Lattice constant c: theory against experiment

TaMoN (P4/nmm). Experiment gives 7.8 Å (Z phase, filled θ-CuTi type). Calculations give 7.839 Å with DFT (PBE), 7.752 Å with DFT (PBEsol) and 7.828 Å with DFT (r2SCAN).

NpCuPO (P4/nmm). Measurements give 8.189 Å (100 K, diffraction) and 8.189 Å (single crystal, 100 K, single-crystal X-ray diffraction). Calculations give 8.058 Å with DFT (PBEsol).

312 MAX phase Hf3SnC2. In the lab it is 19.611 Å (polycrystal). Calculations give 19.69 Å with DFT (r2SCAN).

La2CCl (R-3m). Measurements give 21.691 Å (diffraction). Calculations give 21.59 Å with DFT (PBEsol) and 21.94 Å with DFT (r2SCAN).